Li2HgGeS3Se (P1) (P1 order with 50% unlike pairs) was studied in DFT-HSE06, where its calculated density equals 4.320 g/cc, its average distance from each atom to its closest neighbor equals 2.319 angstrom, its cell parameter a equals 6.828 angstrom, its unit cell dimension b equals 6.841 angstrom and its c-axis lattice parameter equals 8.026 angstrom. Within DFT-PBEsol, TaMoAsP (Imm2) (+1.5% uniaxial strain along [100]) is found to have a mean density of states in a window of roughly ±0.2 eV centred on EF of 0.381 states/eV per atom, a mean Fermi speed of 4.861 10⁵ m/s, a ΔE vs. the undeformed cell of 2.933 meV/atom and a uniaxial stress σ (positive in tension) of 3.997 GPa. Within DFT-r2SCAN, Mn23C6 (manganese carbide) (Fm-3m) (remark: doubtful) is found to have a magnetization M of 1.07 μB/atom. intermetallic SrAuBi (I41md) was studied in PET-MAD-S 1.6 (machine-learned potential), where its volume equals 30.9 Å³ per atom. Experimentally, SrAuBi (P63/mmc) has a volume of 28.80 Å³/atom (diffraction). intermetallic CoPt2Ni9 (P4/mmm) (-0.8% uniaxial strain along [100]) was studied in DFT-PBEsol, where its magnetization M equals 0.67 μB/atom. Within TM, intermetallic Ir2TiGa (Fm-3m) (on the lattice of Ir2ZnGa) is found to have a mean density of states in a window of roughly ±0.2 eV centred on EF of 1.255 states/eV per atom and a mean Fermi speed of 1.936 10⁵ m/s. SnHg3S4 (P-43m) was studied in DFT-PBEsol, where its E_f equals -0.15 eV per atom. Within DFT-r2SCAN, InSbS2 (P4/mmm) is found to have an E_f of -0.23 eV per atom. MgBeZn4S6 (Cm) (+2% uniaxial strain along [100]) was studied in PET-OMat-S (machine-learned potential), where its volume equals 19.8 Å³ per atom. intermetallic ZrGaAl2 (P4/mmm) was studied in DFT-PBEsol, where its E_f equals -0.49 eV per atom. CdBe4S2Se3 (Imm2) was studied in DFT-r2SCAN (remark: doubtful), where its electron band mass equals 0.48 m0. TiPt2Se6 (titanium platinum selenide) (C2/m) was studied in MGGAC, where its theoretical band gap equals 0.51 eV. Within DFT (LDA), intermetallic CdPd2Ag (Fm-3m) is found to have a volume of 15.5 Å³ per atom. CsK2Ag3C6 (cesium potassium silver carbide) (C2/m) was studied in MACE-MPA-0 (machine-learned potential), where its Voigt–Reuss–Hill shear modulus equals 14.76 GPa, its VRH-averaged elastic modulus E equals 38.59 GPa, its Poisson's ratio (Voigt–Reuss–Hill average) equals 0.307, its aggregate compressional wave velocity VP equals 4.114 km s⁻¹, its isotropic aggregate VS equals 2.171 km s⁻¹ and its Debye temperature derived from elastic moduli equals 241.4 K. CsRbK2Ca4Sb4 (I4mm) was studied in SevenNet-l3i5 (machine-learned potential), where its volume equals 41.2 Å³ per atom. stannite Cu2CoGeSe4 was studied in DFT-r2SCAN (remark: not the ground state), where its volume equals 21.3 Å³ per atom. intermetallic Co3CuAl4 (P4/mmm) was studied in MACE-MPA-0 (machine-learned potential), where its Voigt–Reuss–Hill shear modulus equals 88.69 GPa, its VRH-averaged elastic modulus E equals 227.1 GPa, its C11 equals 262.2 GPa, its C12 equals 124.0 GPa, its C13 equals 137.9 GPa and its C33 equals 227.0 GPa. Within MGGAC, Na2InBiCl6 (R3) is found to have a theoretical minimum direct energy gap of 3.481 eV. AsS2 (P63/mmc) was studied in r2SCAN+D3(BJ) (remark: doubtful: it relaxed to a cell whose proportions differ from the given one's by over 8%), where its mean density of states in a window of roughly ±0.2 eV centred on EF equals 0.495 states/eV per atom and its relative total energy (P21 phase taken as zero) equals 461.1 meV/atom. PbCd3S2Se2 (R3m) was studied in DFT-HSE06, where its theoretical minimum direct energy gap equals 2.016 eV. Within DFT-r2SCAN, MgZnSn2As4 (Ama2) is found to have an E_f of -0.30 eV per atom. Within SevenNet-l3i5 (machine-learned potential), intermetallic MnCo2Ni (I-4m2) is found to have a softest optical mode frequency at q = 0 (negative if unstable) of 171.0 1/cm. intermetallic NiZn7 (Fm-3m) (-2.4% biaxial strain in the (111) plane) was studied in DFT-PBEsol, where its mean density of states in a window of roughly ±0.2 eV centred on EF equals 0.277 states/eV per atom, its ΔE vs. the undeformed cell equals 11.45 meV/atom and its mean in-plane stress (negative in compression) equals -5.494 GPa. intermetallic YRuIr (Imma) was studied in DFT-PBEsol, where its volume equals 17.4 Å³ per atom.